Simulation summary

aluminum arsenide (AlAs), -0.5% equibiaxial strain in (111) | TASK | calculated lowest direct bandgap: 3.781 eV [expt.: unstrained AlAs (F-43m): smallest direct gap = 3.02 eV (298 K, at zone centre)]
NiHfSi$_2$ (space group Pmn2$_1$) | HSE12s | volume per atom: 14 Å^3/atom
Pb4MgS4Se (space group R-3m) | PBE0 | volume per atom: 25 Å^3/atom
Ru$_2$GeGa (space group P4/mmm) | PET-OMat-S (machine-learned potential) | volume per atom: 14 Å^3/atom
ZrZn$_2$O$_4$ (space group Pbam) | LAK (remark: doubtful: it includes the strain energy of another functional's geometry) | enthalpy of formation: -2.6 eV per atom
cesium sodium yttrium chloride (Cs$_2$NaYCl$_6$) (space group Fm$\bar{3}$m) | HSE06 | volume per atom: 32 Å^3/atom [expt.: volume = 30.97 Å³/atom (diffraction)]
ordered Mg$_{0.5}$Hg$_{0.5}$S (space group R$\bar{3}$m), +1% equibiaxial strain in (0001) | r2SCAN+D3(BJ) | static ε$_r$: 8
HgLi$_2$GeS$_2$Te$_2$ (space group Fmm2) | MACE-MPA-0 (machine-learned potential) | enthalpy of formation: -0.6 eV per atom
Zn$_2$Cu$_2$Ca$_3$P$_4$ (space group P$\bar{3}$m1) | HSE06 | calculated bandgap energy: 0.8 eV
calcium orthogermanate (Ca$_2$GeO$_4$) (space group Pbam) | PBEsol | v$_t$ (polycrystal): 4.165 km s⁻¹ | elastic Debye temperature θ$_D$: 607.4 K
CuBO$_2$ (space group I$\bar{4}$2d) | MACE-MPA-0 (machine-learned potential) | volume per atom: 8 Å^3/atom
Pd$_9$Fe$_2$Hf (space group P$\bar{3}$m1) | optPBE-vdW (remark: not the ground state) | net magnetic moment μ: 0.7 μB per atom
IrLaAs (space group I4$_1$md), -2% equibiaxial strain in (100) | r2SCAN | D(E) averaged from about 0.2 eV below to about 0.2 eV above E$_F$: 0.590 states/eV per atom | E$_{strained}$ − E$_{unstrained}$: 10.15 meV per atom | mean in-plane stress (negative in compression): -3.707 GPa
SnRh$_3$ (space group P6$_3$/mmc) | HSEsol | calculated bandgap energy: 0.0 eV
BaBi2S4 (space group R-3m) | LDA | m$_e$*: 0.27 m₀
indium (In) (space group I4/mmm), uniaxial [110] strain of +1.6% | optB86b-vdW | calculated bandgap energy: 0.0 eV [expt.: unstrained In (I4/mmm): band gap = 0 eV (a metal, no gap)]